Computed values

According to r²SCAN, Fe$_4$CoSn$_2$ (R$\bar{3}$m) has a net spin moment of 1.68 μB/atom. According to HSE06, Co$_3$CuAl$_4$ (P3m1) (in the Co$_3$CuIn$_4$ lattice) (remark: doubtful: a control may not isolate what it is meant to, or may not be quite as described) has a net spin moment of 0.76 μB/atom. At the optB88-vdW level, NpPt (Cmcm) (ε$_{biax}$ = +1% in the (001) plane) shows a net spin moment of 1.94 μB/atom. At the PBEsol level, CsFeSb (P4/nmm) shows a net spin moment of 0.00 μB/atom. According to TASK, V4ZrS10 (P-3m1) has a net spin moment of 0.27 μB/atom. At the r²SCAN level, full-Heusler MnCo$_2$Al (ε$_{biax}$ = -0.75% in the (001) plane) shows a net spin moment of 1.11 μB/atom. As measured, unstrained MnCo2Al (Fm-3m) has a saturation moment per atom of 0.99 μB (polycrystal, 5 K, SQUID magnetometry). According to rev-vdW-DF2, CoCuO$_4$ (I4$_1$md) has a net spin moment of 0.30 μB/atom. According to PBEsol, HfMn2Hg3 (P4/mmm) has a net spin moment of 0.00 μB/atom.